First-principles data

[DFT-r2SCAN] Ba₂La₄SO₇ (space group R3m, no. 160), biaxial ε∥ = +4.5%, (0001) plane (remark: without LO-TO splitting): ω_max(Γ) = 437 cm⁻¹
[PET-OMAD-S (machine-learned potential)] MoP (space group P6̄m2, no. 187): bulk modulus B0 = 218 GPa; vs observed: bulk modulus 213 GPa (WC-type hexagonal, powder, 300 K, high-pressure synchrotron XRD)
[rVV10] BiAs₃S₆ (space group Pmc2₁, no. 26): electron effective mass m* = 0.37 m_0
[DD-r2SCANH] NaIn₃P₂Te₂ (space group P4̄m2, no. 115), fixed NaIn₃P₂Se₂ cell: calculated Eg^dir = 2.002 eV
[optB88-vdW] InAg₃ (space group Pmmm, no. 47) (remark: doubtful: it includes the strain energy of another functional's geometry): formation energy from the elements = 0.0 eV/atom
[HLE17] Mg3CdO4 (space group C2/m): hole effective mass mh* harmonically averaged over directions = 1.445 m_0
[SevenNet-0 (machine-learned potential)] ordered Rb₀.₅K₀.₅H (space group R3m, no. 160): C44 = 5.21 GPa, Poisson's ratio (Hill) = 0.276, speed of sound (longitudinal, polycrystalline) = 3.465 km/s, transverse elastic wave velocity in the polycrystal = 1.928 km/s, Debye temperature from elastic constants = 215.6 K
[DFT (LDA)] Co₃PtN (space group Pm3̄m, no. 221), ε_biax = +2% in the (001) plane, all other strains zero: DOS near EF (about ±0.2 eV) = 1.092 states/eV per atom, spin polarisation near the Fermi level = -73.51 %, largest single-site spin moment (m_max) = 1.526 Bohr magnetons
[BEEF-vdW] NiAsS (space group Pmn21): volume per atom = 16 A^3/atom; vs observed: NiAsS (P213): volume 15.34 Å³/atom (diffraction)
[optPBE-vdW] chalcopyrite ZnSnAs₂, biaxial ε∥ = -1%, (001) plane: frequency of the lowest Γ-point optical mode (negative values denote imaginary frequencies) = 58.49 cm⁻¹
[DFT-r2SCAN] ZrNi₂P₂ (space group I4/mmm, no. 139), biaxial ε∥ = +0.5%, (100) plane: calculated Eg = 0.0 eV
[DFT (LDA)] Cs₃Rb₂LiSb₂ (space group R3̄m, no. 166): calculated Eg = 0.6 eV
[MS-PBEl] NiSi₂ (space group Fm3̄m, no. 225), biaxial ε∥ = +2%, (001) plane: DOS near EF (about ±0.2 eV) = 0.291 states/eV per atom, average electron speed at the Fermi level = 6.498 10⁵ m/s, direction-averaged Drude plasma frequency = 5.506 eV, bare in-plane plasma frequency ωp,ab = 5.639 eV, intraband plasma energy for polarisation parallel to the c axis = 5.228 eV, ρ × λ (directional average) = 13.17 10⁻¹⁶ Ω m²; vs observed: unstrained NiSi2 (Fm-3m): plasma energy 4.6 eV (Drude fit to optical constants)
[PBEsol+D3(BJ)] SrCdSn2O6 (space group R3): hole effective mass mh* harmonically averaged over directions = 2.123 m_0
[DFT-HSE06] InSn (space group P4/mmm, no. 123), under 3 GPa pressure: DOS near EF (about ±0.2 eV) = 0.427 states/eV per atom, average electron speed at the Fermi level = 12.46 10⁵ m/s
[DFT-HSE06] L12 Ni3Ge (space group Pm-3m), +1.6% uniaxial strain along [111], other dimensions held: frequency of the lowest Γ-point optical mode (negative values denote imaginary frequencies) = 144.3 cm⁻¹
[DFT-r2SCAN] PtNiAgAl₃ (space group P4mm, no. 99): formation energy from the elements = -0.6 eV/atom
[DFT-HSE06] In₃Al₂P₃As₂ (space group R3m, no. 160): electron effective mass m* = 0.10 m_0
[mBEEF] Ba₂Mg₃Ga (space group R3̄m, no. 166): DOS near EF (about ±0.2 eV) = 0.821 states/eV per atom
[DFT-r2SCAN] YPb₂SbO₆ (space group C2/m, no. 12): frequency of the lowest Γ-point optical mode (negative values denote imaginary frequencies) = -40.22 cm⁻¹
[vdW-DF-cx] SrLaAgGe (space group F4̄3m, no. 216): volume per atom = 27 A^3/atom
[DFT-r2SCAN] TiMoZn4 (space group P4/mmm): volume per atom = 14 A^3/atom
[r2SCAN50] NaBiSe₂ (space group R3̄m, no. 166): calculated Eg^dir = 3.861 eV
[DFT-PBEsol] Ca3Cd2 (space group Immm): calculated Eg = 0.0 eV